We ran HSE06+D3(BJ) on Bi2Te3-type indium sesquitelluride in R-3m, #166 and found that its cell volume per atom is 28.9 Å3/atom. When In2Te3 (F-43m) is measured, the volume is 35.18 Å³/atom (diffraction).
We ran PET-OMAD-S (machine-learned potential) on In3BP4 in P-4m2, #115 and found that its bulk modulus B is 78 GPa.
We ran DFT-r2SCAN on Ta2NbMoP4 in P3m1, #156 and found that its phonon resistivity ρph perpendicular to c at T = 300 K is 29.97 micro-ohm cm, its ρc (phonon-limited, 300 K) is 29.50 micro-ohm cm, its EPC constant λ is 0.206 and its mean free path le of conduction electrons at 300 K is 10.36 nm.
We ran DFT-PBEsol on PbGe4Si in P3m1 and found that its density of states N(E) averaged over approximately EF ± 0.2 eV is 0.135 states/eV per atom.